GeSiO4 (space group P321); DFT-PBE; formation energy per atom -2.10 eV/atom
InAuP2O6 (space group C2); PBE+D3(BJ); density 5.300 g/cc; mean nearest-neighbor separation 1.664 angstrom; cell parameter a 5.501 angstrom; b-axis lattice constant 9.245 angstrom; length of lattice vector c 5.818 angstrom; conventional unit cell angle β 95.85 degrees
3C-barium ruthenate, [110], [001] shear strain component = +0.75%; DFT-PBEsol; magnetic moment 0.25 μB/atom [lab value: unstrained BaRuO3 (3C cubic perovskite, Pm-3m): saturation moment per atom 0.16 μB]
GaN (gallium nitride) (space group P6_3/mmc); DFT-PBE; formation energy per atom 0.13 eV/atom [lab value: GaN (P63mc): formation enthalpy -37.7 kcal/mol (standard heat of formation extracted from N2 equilibrium pressure curve, equilibrium N2 pressure)]
Al2SeS (space group P3m1), biaxial ε∥ = +0.8%, (0001) plane; PBE+D3(BJ); ΔE vs. the undeformed cell 1.066 meV atom⁻¹; average in-plane normal stress (+ tensile, − compressive) 0.964 GPa
Co2Si (dicobalt silicide) (space group P6_3/mmc), 3 GPa; DFT-PBE; cell parameter a 3.884 angstrom; length of lattice vector c 4.877 angstrom; density 7.608 g/cc; mean nearest-neighbor separation 2.308 angstrom; average distance from the Co site to its first coordination shell 2.484 angstrom [lab value: Co2Si (Pnma) at ambient pressure: density 7.46 g/cm³ (X-ray)]
CdSnO3 (cadmium metastannate) (space group C2/m), -1.2% [010] uniaxial strain; DFT-r2SCAN; cell parameter a 12.10 angstrom; b-axis lattice constant 3.217 angstrom; length of lattice vector c 7.323 angstrom; density 6.797 g/cc; mean nearest-neighbor separation 2.056 angstrom; distance from tin to the closest atom in its first coordination shell 1.988 angstrom [lab value: unstrained CdSnO3 (perovskite type, Pnma): density 7.615 g/cm³ (X-ray cell volume)]
intermetallic V2Al5 (space group P4/mbm), biaxial ε∥ = +0.5%, (001) plane; PET-MAD-S 1.6 (machine-learned potential); cell volume per atom 15.5 A^3/atom
Ga7PAs6 (space group R3); GFN1-xTB (tight binding); second-order elastic constant C44 26.19 GPa; VRH Poisson's ratio 0.283; Vickers hardness predicted by an empirical model 4.392 GPa; speed of sound (longitudinal, polycrystalline) 4.467 km/s; transverse elastic wave velocity in the polycrystal 2.455 km/s; Debye temperature from elastic constants 283.2 K
RbLiSO (space group P3m1); DFT-r2SCAN; electron band mass 0.96 m_0
intermetallic Fe2PdNi (space group P4/mmm), +3% (001) biaxial strain, out-of-plane dimension fixed; vdW-DF-C09; electronic density of states near the Fermi level (within about 0.2 eV) 0.689 states/eV per atom; spin polarisation of the electronic states near the Fermi level -55.41 %; highest spin moment of any atom 2.849 μ_B
yttrium indium nitride YIn4N5 (space group I4/m), biaxial ε∥ = +1.5%, (001) plane; DFT-PBEsol; direction-averaged hole mass mh (harmonic mean) 0.543 m_0; ΔE vs. the undeformed cell 5.253 meV atom⁻¹; average in-plane normal stress (+ tensile, − compressive) 4.335 GPa
Y2GeSiO7 (space group C2/m), -1% [100] uniaxial strain; DFT-PBEsol; electron band mass 0.48 m_0
Ba2SmCu3O7 (space group Pmmm); DFT-PBEsol; electronic density of states near the Fermi level (within about 0.4 eV) 0.660 states/eV per atom; spin polarisation of the electronic states near the Fermi level 55.01 %; highest spin moment of any atom 4.890 μ_B
Rb3HI2 (space group P4/mmm); PBE+D3; formation energy per atom -1.15 eV/atom
intermetallic CoIr3Sn4 (space group R3); DFT-PBE (remark: doubtful: it includes the strain energy of another functional's geometry); formation energy per atom -0.01 eV/atom
CeO2 (ceria) (space group I4_1/amd); DFT-PBEsol; cell volume per atom 17.9 A^3/atom [lab value: CeO2 (Fm-3m): volume 13.18 Å³/atom (298 K, diffraction)]
cubic perovskite strontium hafnate; DFT-r2SCAN; shear modulus (VRH average) 109.8 GPa; polycrystalline Young's modulus (Hill) 273.8 GPa; second-order elastic constant C11 376.5 GPa; second-order elastic constant C12 81.84 GPa; second-order elastic constant C44 90.07 GPa [lab value: SrHfO3 (orthorhombic perovskite, Pnma): shear modulus 87.9 GPa (ceramic, 298 K, 91% dense, ultrasonic pulse-echo), Young's modulus 220 GPa (ceramic, 298 K, 91% dense, ultrasonic pulse-echo)]
SrSnNbTiO6 (space group F-43m), +1.5% (001) biaxial strain, out-of-plane dimension fixed; PET-OMAD-S (machine-learned potential); ΔE vs. the undeformed cell 7.214 meV atom⁻¹; average in-plane normal stress (+ tensile, − compressive) 5.954 GPa
tin germanide SnGe (space group R-3m), biaxial ε∥ = +1%, (0001) plane; DFT (LDA); cell volume per atom 27.9 A^3/atom
GaAl2B2N5 (space group R3m), R3m ordered phase, 0% dissimilar pairs; SevenNet-l3i5 (machine-learned potential); energy relative to the R3m ordering with 25% unlike pairs -0.967 meV atom⁻¹
LiNbO3-type zinc metastannate (space group R3c); DFT-r2SCAN; formation energy per atom -1.74 eV/atom
W4Se7Te (space group P3m1), biaxial ε∥ = -1.5%, (0001) plane; GFN1-xTB (tight binding); electron band mass 0.49 m_0
lutetium ruthenium boride LuRuB (space group P-62m), biaxial ε∥ = +2%, (0001) plane; DFT-PBEsol (remark: doubtful); electronic density of states near the Fermi level (within about 0.2 eV) 0.788 states/eV per atom; ΔE vs. the undeformed cell 9.510 meV atom⁻¹